Crystal  Symmetry  Case  Functional  Remark  Highest-frequency Γ mode without LO–TO splitting [1/cm]  experimental value
hcp Mg  -  ε_biax = +3% in the (10-10) plane  PBE+D3(BJ)  without LO-TO splitting  252  unstrained Mg (hcp, P63/mmc): highest zone-centre phonon = 7.23 THz, or 241 cm⁻¹ (290 K, Γ3+ mode, from force-constant fit to measured phonon data)
trigonal Bi1 Ca2 Cl1  P3m1  same cell size and shape as Ca2SbCl  DFT (PBEsol)  without LO-TO splitting  243  -
orthorhombic Se5 Ta2  Cmmm  -  MACE-MPA-0 (machine-learned potential)  without LO-TO splitting  209  -
trigonal ordered Hg0.5Zn0.5S  P3m1  -  Stillinger-Weber (force field)  without LO-TO splitting  449  -
trigonal Mg3 P2  P-3m1  -  DFT (PBEsol)  without LO-TO splitting  337  -
tetragonal ordered Sn0.5Ge0.25Si0.25  P-4m2  ε_biax = +1% in the (001) plane  GFN1-xTB (tight binding)  without LO-TO splitting  338  -
orthorhombic Ga3 In1 N6 Sc2  Amm2  -  PET-MAD-S 1.6 (machine-learned potential)  without LO-TO splitting  693  -
tetragonal Ca1 O6 Sn2 Sr1  P4/mmm  -  SevenNet-0 (machine-learned potential)  without LO-TO splitting  746  -
cubic Cu4 O1 S1  P-43m  uniaxial ε_[111] = +2%, ε_⊥ = 0  DFT (PBEsol)  without LO-TO splitting  590  -
tetragonal GeO2  -  ε_biax = +1.6% in the (001) plane  MACE-MPA-0 (machine-learned potential)  without LO-TO splitting  752  unstrained GeO2 (rutile-type, P42/mnm): highest zone-centre phonon = 873 cm⁻¹ (300 K, micro-Raman spectroscopy)
monoclinic ordered NbAs0.25P0.75  C2  -  PET-OMat-S (machine-learned potential)  without LO-TO splitting  380  -
MoSeTe  -  sheet, +3% uniaxial strain along a shortest lattice vector  Stillinger-Weber (force field)  without LO-TO splitting  379  -